SnCdCl6, 2D sheet by PBE → lattice parameter a 6.615 Å, thickness between the outermost atoms 2.891 Å
spinel CdIn2O4 [Fd-3m], neutral Cd vacancy, 28-atom cell, from the pure elements by r2SCAN+D4 (remark: doubtful: it includes the strain energy of another functional's geometry) → formation energy 6.3 eV
LuYCl6, Te incorporated on the Cl sublattice in a sheet, 1/24 substitution by PBEsol → lattice parameter a 6.780 Å, thickness between the outermost atoms 3.539 Å, mean dopant-site bond length (CN = 2) 3.031 Å, relative change in area per atom 0.361 %
Ga3AlSb4 [Pm], neutral Ga-on-Al antisite (site 2 of 2), 32-atom cell by PBE → average nearest-neighbor outward relaxation at the defect site -0.004 Å, displacement d_max of the most displaced host atom 0.006 Å
Mo4S7Se [Cm], Cr incorporated on the Mo sublattice (site 1 of 4), x_Cr = 25% by r2SCAN+D3(BJ) (remark: doubtful) → lattice parameter a 25.33 Å, length of lattice vector b 3.157 Å, lattice parameter c 5.463 Å, mean dopant-site bond length (CN = 6) 2.319 Å, volumetric strain based on volume per atom -2.255 %
pyrite-type CdSe2, neutral Se vacancy defect, 24 atoms per supercell by HSE06@PBE → calculated widest gap in the density of states around EF 1.397 eV, calculated energy gap between occupied and unoccupied states 1.397 eV
Bi2Te2Se [R-3m] by LDA (remark: doubtful: it includes the strain energy of another functional's geometry) → ΔEf -0.3 eV/atom [experimental value: formation enthalpy = -101.6 kJ/mol (powder, 298 K, EMF of concentration cells)]
Co3La2 [Cmce] by PBEsol → net magnetic moment μ 0.3 Bohr magnetons per atom